At the HSE06 level, FrMnSb [P4/nmm] shows a calculated largest gap near E_F of 1.306 eV, a calculated gap between the highest occupied and lowest unoccupied levels of 1.306 eV and a max. atomic spin moment m_s of 4.618 μ_B. At the TASK level, As substituting for P in a sheet of GeP (1 in 18) shows a calculated largest gap near E_F of 1.831 eV and a calculated gap between the highest occupied and lowest unoccupied levels of 1.831 eV. According to DD-RSH-CAM, a neutral Sr vacancy (8-fold site) in Sr4Hf3TiO12 [P-1] (simulation box of 40 atoms) has a calculated largest gap near E_F of 2.657 eV, a calculated gap between the highest occupied and lowest unoccupied levels of 1.960 eV and a max. atomic spin moment m_s of 0.786 μ_B. According to GW (G₀W₀@r²SCAN), Na2HSI [P21/m] has a calculated largest gap near E_F of 5.810 eV and a calculated gap between the highest occupied and lowest unoccupied levels of 5.810 eV. At the HSE06 level, Pb substituting for Sn in CdSnPSb [I212121] (1 in 8) shows a calculated largest gap near E_F of 0.270 eV and a calculated gap between the highest occupied and lowest unoccupied levels of 0.270 eV. According to HSEsol, Pd on the Zr site in cubic ZrV2O7 [Pa-3] (substituted fraction x = 1/4) has a calculated largest gap near E_F of 3.033 eV and a calculated gap between the highest occupied and lowest unoccupied levels of 3.033 eV. Experiment gives undoped ZrV2O7 (Pa-3) an optical gap of 2.05 eV (ceramic, 298 K, UV-vis absorption). According to optB88-vdW, a neutral Si-on-C antisite (next to 1 C) in SiC [Amm2] (48-atom cell) has a calculated largest gap near E_F of 0.538 eV and a calculated gap between the highest occupied and lowest unoccupied levels of 0.538 eV. In experiments on undoped SiC (4H polytype, P63mc), the band gap is 3.26 eV. According to HSE03, neutral Ga on the In site (site 1 of 2) in In4GaAs5 [I-4m2] (simulation box of 30 atoms) has a calculated largest gap near E_F of 0.262 eV and a calculated gap between the highest occupied and lowest unoccupied levels of 0.262 eV. Experiment gives In0.8Ga0.2As (alloy, zinc blende, F-43m) a band gap of 0.51 eV (film, 300 K, photoluminescence). At the DD-RSH-CAM level, a neutral Te vacancy (7-fold site) in SrTe2 [Pnma] (simulation box of 24 atoms) (remark: doubtful: the cells may differ in a second way, such as a distortion that only some of them made, so their differences needn't come from the stated change) shows a calculated largest gap near E_F of 1.126 eV and a calculated gap between the highest occupied and lowest unoccupied levels of 1.126 eV. According to DD-PBE0, ilmenite CdSnO3 has a calculated largest gap near E_F of 3.265 eV and a calculated gap between the highest occupied and lowest unoccupied levels of 3.265 eV. In experiments on it, the band gap is 3.07 eV (ilmenite). At the PBEsol level, Bi on the Pb site in Ra2PbTeO6 [Fm-3m] (substituted fraction x = 1/4) shows a calculated largest gap near E_F of 0.976 eV and a calculated gap between the highest occupied and lowest unoccupied levels of 0.000 eV. At the HSE06+D3(BJ) level, Hf3S4Se2 [P31m] shows a calculated largest gap near E_F of 1.639 eV and a calculated gap between the highest occupied and lowest unoccupied levels of 1.639 eV. According to PBEsol, Te on the Br site in CuGaBr4 [I-4] (substituted fraction x = 1/20) has a calculated largest gap near E_F of 1.301 eV and a calculated gap between the highest occupied and lowest unoccupied levels of 0.293 eV. According to HSE06, P on the N site (4-fold site) in NaN3 [R-3m] (substituted fraction x = 1/39) has a calculated largest gap near E_F of 3.947 eV and a calculated gap between the highest occupied and lowest unoccupied levels of 3.947 eV. According to PBEsol0, S on the O site (next to 1 Ga and 2 Ta) in wolframite-type GaTaO4 (12.5% S-doped) has a calculated largest gap near E_F of 3.703 eV and a calculated gap between the highest occupied and lowest unoccupied levels of 3.703 eV. Experimentally, undoped GaTaO4 (P2/c) has a band gap of 4.61 eV (powder, diffuse reflectance). At the r2SCAN level, a neutral S vacancy (4-fold site) in Cd3ZnS2Se2 [Amm2] (32-atom cell) shows a calculated largest gap near E_F of 0.806 eV and a calculated gap between the highest occupied and lowest unoccupied levels of 0.806 eV. At the r2SCAN level, a neutral O vacancy (site 1 of 2) in CdO [Pmmn] (simulation box of 24 atoms) shows a calculated largest gap near E_F of 0.454 eV and a calculated gap between the highest occupied and lowest unoccupied levels of 0.454 eV. In the lab, CdO (Fm-3m) shows an optical gap of 2.29 eV (polycrystal, direct, Burstein-shifted, electron concentration 0.9 to 1.6e20 cm-3, photocurrent quantum yield spectra). According to LDA, Na2AgP [Cmcm] has a calculated largest gap near E_F of 0.582 eV and a calculated gap between the highest occupied and lowest unoccupied levels of 0.582 eV. At the HSEsol level, neutral P on the In site (site 2 of 3) in In3GaP4 [I212121] (simulation box of 32 atoms) shows a calculated largest gap near E_F of 0.456 eV, a calculated gap between the highest occupied and lowest unoccupied levels of 0.000 eV and a max. atomic spin moment m_s of 0.033 μ_B. Experimentally, In0.75Ga0.25P (P63mc) has a band gap of 1.6 eV (nanostructure, 10 K, photoluminescence assigned to band-to-band emission). At the HSE06 level, S on the Se site (4-fold site) in BaSe3 [Cmcm] (8.33% S-doped) shows a calculated largest gap near E_F of 1.237 eV and a calculated gap between the highest occupied and lowest unoccupied levels of 1.237 eV. When undoped BaSe3 (P-421m) is measured, the band gap is 1.6 eV (powder, optical absorption edge). At the HSE06 level, Ga substituting for Si (site 1 of 2) in SnSiGe2 [P-4m2] (1 in 8) shows a calculated largest gap near E_F of 0.460 eV and a calculated gap between the highest occupied and lowest unoccupied levels of 0.000 eV. According to HSE06, Ba on the Na site in NaBiF6 [R-3] (substituted fraction x = 1/4) has a calculated largest gap near E_F of 5.088 eV. At the DSH level, Ta on the La site (site 1 of 2) in La2W2O9 [P-1] (substituted fraction x = 1/4) shows a calculated largest gap near E_F of 4.385 eV and a calculated gap between the highest occupied and lowest unoccupied levels of 1.231 eV. According to r²SCANh, neutral As on the P site in Ga3PAsSb [Pmn21] (simulation box of 24 atoms) has a calculated largest gap near E_F of 0.986 eV and a calculated gap between the highest occupied and lowest unoccupied levels of 0.986 eV.